Calculated properties

With GGA-PBE, we obtain for Hf3ZrO8 (space group Immm, no. 71) an enthalpy of formation of -3.51 eV per atom.
Calculations on the (110) surface of RbAuO (space group I4/mmm) (20.9 Å film) with GGA-PBEsol yield an avg. NN distance rNN of 2.283 Å, a slab thickness between the outermost nuclei of 18.35 Å and a shortest interatomic distance of 2.022 Å.
With r²SCAN, we obtain for GaInAsBi(11-20) (space group P3m1, no. 156) (film 4.3 angstroms in thickness) a calculated minimum direct band gap of 1.623 eV.
With HSE, we obtain for a 2D sheet of Zr2TiSnN4Cl4 (space group Fmm2, no. 42) (3L) a calculated VBM–CBM gap of 2.40 eV.
Calculations on germanium at the aluminum position in CdInAlO4 (space group R3m, no. 160) (sublattice concentration 1/4) with MACE-MPA-0+D3(BJ) (machine-learned potential) yield a substitution energy of 3.32 eV.
Calculations on MnNiSeTe (space group P3m1) with PET-OMat-S (machine-learned potential) yield an average volume per atom of 18.8 A^3/atom.
With PET-MAD-S 1.6 (machine-learned potential), we obtain for sulvanite-type Cu3NbS4 an average volume per atom of 20.8 A^3/atom. In experiments on Cu3NbS4 (P-43m), the volume is 20.80 Å³/atom (294 K, diffraction).
With GGA-PBEsol, we obtain for alpha-GeTe(11-20) (film 6.2 angstroms in thickness) a CBM depth below vacuum of 4.41 eV. Experiment gives GeTe (R3m) an electron affinity of 4.2 eV (2e+20 carriers per cm³, from Al-Al2O3-GeTe junction, tunnelling).
Calculations on a (111)-cut slab of CdF2 (approximately 10 Å thick, with Br on the outermost F sites) with r²SCAN yield an ionization potential of 7.54 eV.
Calculations on a sheet of Sn2Ge2P2IBr with GGA-PBE (remark: doubtful) yield an ionization potential of 5.22 eV.
Calculations on HfZr2N3(001) (space group Immm, no. 71) (film 19.3 angstroms in thickness) with PET-OMat-S (machine-learned potential) yield an E_surf of 2.14 J/m2.
Calculations on the (100) surface of TiMoSi2 (space group Pmn21) (7.9 Å film) with GGA-PBEsol yield an electronic density of states near the Fermi level (within about 0.2 eV) of 0.724 states/eV per atom.